Calculated properties

According to DFT-PBEsol, Mn2CoGa (space group F-43m) (remark: doubtful) has a cell volume per atom of 11.4 Å³ per atom.
At the DFT-r2SCAN level, Co2Ni2GePb (space group P4mm) shows a cell volume per atom of 13.9 Å³ per atom.
According to DFT (LDA), HgPbSe2 (space group P-4m2) has a cell volume per atom of 32.4 Å³ per atom.
At the DFT-PBEsol level, Ta2Ti3N5 (space group P-6m2) shows a cell volume per atom of 10.0 Å³ per atom.
At the DFT-HSE06 level, Al3BP3Sb (space group P3m1) shows a cell volume per atom of 20.1 Å³ per atom.
At the PET-MAD-S 1.6+D3(BJ) (machine-learned potential) level, Fr4ZnSb2 (space group R-3m) shows a cell volume per atom of 53.3 Å³ per atom.
At the DFT-HSE06 level, Ti2N (space group R-3m) (at 8 GPa) shows a cell volume per atom of 11.8 Å³ per atom. In experiments on Ti2N (I41/amd) at ambient pressure, the volume is 12.58 Å³/atom (diffraction).
According to DFT-PBEsol, Al2CO (space group P-4m2) has a cell volume per atom of 11.1 Å³ per atom.
According to DFT-PBEsol, Sr2PtH4 (space group I4/mmm) (-2% biaxial strain parallel to (001)) has a cell volume per atom of 13.7 Å³ per atom.
At the DFT-PBEsol level, PbO (space group Imm2) (+1.6% biaxial strain parallel to (001)) shows a cell volume per atom of 19.2 Å³ per atom. As measured, unstrained PbO (P4/nmm) has a volume of 19.67 Å³/atom (182 K, diffraction).
According to PET-OMAD-S (machine-learned potential), Li2PbSSe2 (space group Cmc2_1) has a cell volume per atom of 24.9 Å³ per atom.
At the DFT-PBEsol level, Mg2CdTeSe2 (space group Cc) shows a cell volume per atom of 28.9 Å³ per atom.
At the PET-OMat-S (machine-learned potential) level, HfGeS2 (space group R-3m) shows a cell volume per atom of 22.5 Å³ per atom.
At the WC level, CdTl4P4S (space group R3m) shows a cell volume per atom of 27.4 Å³ per atom.
According to DFT-HSE06, YCuSTe (space group R-3m) has a cell volume per atom of 23.8 Å³ per atom.
According to PBEsol+D3(BJ), In3GaPSb3 (space group Pm) has a cell volume per atom of 29.7 Å³ per atom.
At the PBEsol+D3(BJ) level, NaCl2 (space group I4/mmm) shows a cell volume per atom of 23.6 Å³ per atom.
At the DFT-PBEsol level, CdPbGeO4 (space group Pmc21) (+1.6% biaxial strain in the (100) plane) shows a cell volume per atom of 14.2 Å³ per atom.
At the DFT-PBEsol level, AlPdNiIn (space group F-43m) shows a cell volume per atom of 14.6 Å³ per atom.
At the TM level, ZrTiPbO2 (space group Cmcm) (remark: doubtful) shows a cell volume per atom of 15.5 Å³ per atom.
At the vdW-DF2 level, BaMg2Sb2 (space group I4/mmm) shows a cell volume per atom of 33.2 Å³ per atom. When BaMg2Sb2 (P-3m1) is measured, the volume is 31.92 Å³/atom (diffraction).
According to optB88-vdW, Li2YScI8 (space group C2/m) has a cell volume per atom of 36.4 Å³ per atom.
According to DFT-PBEsol, Cd2SiS4 (space group I-42m) has a cell volume per atom of 23.9 Å³ per atom.
According to DFT-r2SCAN, YAgSe2 (space group C2/m) (+1% biaxial strain parallel to (010)) has a cell volume per atom of 26.6 Å³ per atom.
According to rev-vdW-DF2, HgPt3Al8 (space group Pm-3m) has a cell volume per atom of 18.2 Å³ per atom.
At the DFT-r2SCAN level, HgZn2S3 (space group Imm2) shows a cell volume per atom of 21.5 Å³ per atom.
According to optB88-vdW, β-WSi2 (+2% biaxial strain parallel to (10-10)) has a cell volume per atom of 14.2 Å³ per atom. Experimentally, unstrained WSi2 (I4/mmm) has a volume of 13.48 Å³/atom (diffraction).
According to vdW-DF3-opt1, SnTe3 (space group P4/mmm) has a cell volume per atom of 31.8 Å³ per atom.
According to DFT-r2SCAN, HfScSi (space group Ima2) has a cell volume per atom of 19.2 Å³ per atom.
At the DFT-PBEsol level, Na2ThPbSeS3 (space group Pm) shows a cell volume per atom of 25.2 Å³ per atom.
At the AM05 level, Pb4ZnS3Se2 (space group R3m) shows a cell volume per atom of 24.7 Å³ per atom.
According to PET-MAD-S 1.6 (machine-learned potential), Rb3CuI2 (space group Immm) has a cell volume per atom of 48.3 Å³ per atom.